First-principles data

formula; symmetry; system; theory; result; measured
w-BN; P63mc; at 4 GPa; PET-OMAD-S (machine-learned potential); volume 5.8 Å³/atom; BN (F-43m) at ambient pressure: volume = 5.91 Å³/atom (diffraction)
CaCu2Si2; #139; -; rev-vdW-DF2; density of states within about 0.2 eV of the Fermi level 0.305 states/eV per atom; -
hexagonal LiI; -; under +1.5% shear between [11-20] and [0001]; HSE06@PBE; calculated smallest direct gap 5.295 eV; LiI (P63mc): optical gap = 6.12 eV (film, exciton spectrum)
Ga2S3; #167; -; PET-OMAD-S (machine-learned potential); volume 18.0 Å³/atom; Ga2S3 (Cc): volume = 21.34 Å³/atom (294 K, diffraction)
zinc blende CdS; #216; biaxial ε∥ = +4.5%, (001) plane; DFT-PBEsol; lowest optical phonon at the zone centre (negative if imaginary) 210.6 cm⁻¹; -
ordered Hf0.75Zr0.25N; #221; -; DFT-PBEsol; phonon-limited resistivity at 300 K 11.0 μΩ cm; -
CdGeN2; #166; at the lattice parameters of ZnGeN2; HSE06@PBE; calculated smallest direct gap 2.744 eV; -
B2 CoGa; #221; -; LAK; "density of states within about 0.2 eV of the Fermi level 0.494 states/eV per atom; mean Fermi velocity 2.585 10⁵ m/s"; -